DFT results

crystal & space group & case & functional & remark & result & observed \\
\hline
TiAl$_2$ & - & slab model of the (010) surface, ~12 Å thick, outermost Al replaced by Si & PBE & - & work function 3.91 eV & - \\
wurtzite MgO & P63mc & - & HSE06 & - & calculated smallest direct gap 5.094 eV & MgO (Fm-3m): band gap = 7.77 eV (reflectance) \\
tetragonal CsRb$_4$Ca$_2$As$_3$ & I4/mmm & - & PBE & - & lattice constant a 5.454 Å; lattice constant c 25.48 Å & - \\
Li4ZnCdCl8 & F-43m & - & SCAN & doubtful: it includes the strain energy of another functional's geometry & formation energy -1.77 eV/atom & - \\
GeTiO$_3$ & - & Al substitutional on Ge ($\mathrm{Al_{Ge}}$) in a sheet, sublattice concentration 1/6 & LDA & doubtful & ionization energy 4.60 eV & - \\
orthorhombic NbTi$_3$O$_8$ & Pmm2 & neutral O vacancy ($\mathrm{V_{O}}$) (site 6 of 6), 24-site supercell, all Δμ = 0 relative to the elemental phases & LDA & doubtful: it includes the strain energy of another functional's geometry & formation energy 6.07 eV & - \\
trigonal ordered CuIn$_{0.5}$Al$_{0.5}$O$_2$ (10$\bar{1}$0) & P$\bar{3}$m1 & thickness t = 13.3 Å & PBEsol & - & surface energy 0.48 J/m2 & - \\
tetragonal Zn$_2$SO & P$\bar{4}$m2 & - & PBEsol & doubtful: it includes the strain energy of another functional's geometry & energy of mixing from ZnO and ZnS in the F-43m structure 97.58 meV/atom & - \\
monoclinic ordered Hf$_{0.5}$Ti$_{0.5}$O$_2$ (001) & P2/c & thickness t = 10.3 Å & MACE-MPA-0+D3(BJ) (machine-learned potential) & - & surface energy 1.32 J/m2 & - \\
rhombohedral ordered InSe$_{0.5}$S$_{0.5}$ & R3m & 2D sheet, N = 2 layers & LDA & doubtful & ionization energy 6.09 eV & - \\
CsCl-type CaHg & - & Al substitutional on Hg ($\mathrm{Al_{Hg}}$), sublattice concentration 1/16 & r2SCAN & - & density of states within about 0.4 eV of the Fermi level 0.562 states/eV per atom & - \\
monoclinic In$_5$GaP$_3$As$_3$ & Cm & - & PET-OMAD-S (machine-learned potential) & - & formation energy -0.21 eV/atom & - \\
antiperovskite La$_3$InC & - & S substitutional on C ($\mathrm{S_{C}}$), with 25% sulfur & r2SCAN & - & density of states within about 0.4 eV of the Fermi level 0.517 states/eV per atom & - \\
rhombohedral ordered Cs$_{0.5}$Na$_{0.5}$Cl (11$\bar{2}$0) & R$\bar{3}$m & thickness t = 6.7 Å & HSE06@PBE & - & calculated band gap 5.21 eV & - \\
rhombohedral Bi$_2$TeI & R$\bar{3}$m & with -1.6% equibiaxial strain parallel to (0001) in the ordered crystal's frame & rev-vdW-DF2 & - & lattice constant a 4.349 Å; lattice constant c 54.89 Å & unstrained Bi2TeI (R-3m): a = 4.38 Å (XRD) \\
hexagonal BaZnBO$_3$F & P$\bar{6}$ & - & PBE & - & calculated widest gap near the Fermi level 3.659 eV; calculated gap between filled and empty levels 3.659 eV & optical gap = 5.56 eV (UV cut-off) \\